Simulation summary

Ti4GaC2 [P6_3/mmc] | r2SCAN+rVV10 | mean imaginary relative permittivity ε″ due to interband transitions in the 800–2500 nm range: 34.0 | average 700–1350 nm optical absorption per particle volume for a small spherical nanoparticle in water: 5.4 μm² per μm³ | average 400–700 nm optical absorption per particle volume for a small spherical nanoparticle in water: 14.9 μm² per μm³
ScTi2N2 [R-3m] | r2SCAN, from the optical spectrum | plasma frequency ωp of the free electrons: 3.18 eV
Ti4N5 [C2/m] | r2SCAN meta-GGA | heat of formation: -1.74 eV/atom
β-ditantalum nitride (20-21) | r2SCAN meta-GGA | γ_surf: 2.95 J m-2
YAu3 [Pmmn] | r2SCAN meta-GGA | compression modulus: 112 GPa
ScIn2S4 [R-3m] | r2SCAN+rVV10 | average volume per atom: 24.0 Å^3/atom
NdFe4Sb12 [Im-3] | r2SCAN meta-GGA (remark: 4f moments left out) | maximum on-site magnetic moment: 1.24 μ_B | volume magnetization μ0M: 0.00 T | magnitude of the spin polarisation P at the Fermi energy: 0.00 % | energy of the lowest non-ferromagnetic order relative to the ferromagnetic state: -28 meV per magnetic atom; vs experiment: ordered moment = 2.04 μB (filled skutterudite, LaFe4P12-type, for Nd, earlier measurement quoted)
TiTa6Mo5 [Cmmm] | r2SCAN+rVV10, for the best-conducting or the mean polarisation (remark: above a zero of ε1 at 2.21 eV that is too damped to count) | Epl of the lowest plasmon mode (best-conducting or average polarization): 11.46 eV
Nd2HgO4 [C2/m] | the Bethe-Salpeter equation for an X-ray absorption spectrum (on r2SCAN's bands) (remark: at one of O's 4 sites) | Bethe–Salpeter O 1s photoabsorption cross section at the lowest-energy peak: 1.65 Mb
chalcopyrite MgSnAs2 [I-42d] | r2SCAN, without spin-orbit coupling, over all directions | me*: 0.10 m₀
SbAsSe3 [P21/c] | HSE06 hybrid DFT | computed Eg (direct): 1.91 eV
stannite Cu2ZnSiTe4 [I-42m] | r2SCAN meta-GGA | lattice thermal conductivity along the most conductive direction at 300 K (BTE, r2SCAN): 9.25 W m-1 K-1 | r2SCAN gain in phonon thermal conductivity at 300 K with all elements monoisotopic: 2.6 %
DyFe5B2 (112) [Immm] | r2SCAN meta-GGA | γ_surf: 2.43 J m-2
CeRu3B2 [P6/mmm] | r2SCAN meta-GGA | net spin moment: 0.00 μ_B/atom
Zr2CoCuSn2 [I-42d] | r2SCAN meta-GGA | ρ: 7.76 g/cm3 | formation energy with respect to competing phases: -81 meV per atom | cohesive energy of the solid: 4.95 eV/atom
FeP4 [C2221] | HSE06 with spin-orbit coupling | HSE06 k-linear spin-splitting coefficient at the CBM: 0.38 eV Å | overall single-axis fraction of the CBM spin texture (HSE06): 100 % | difference between the minimum direct gap and the fundamental gap (HSE06+SOC): 0.35 eV | HSE06-calculated overall uniaxial share of spin polarisation at the valence band edge: 70 % | valley splitting at the valence band maximum (HSE06): 0.000 meV | Rashba-like share of the spin pattern at the bottom of the conduction band (HSE06 hybrid functional): 0.00 %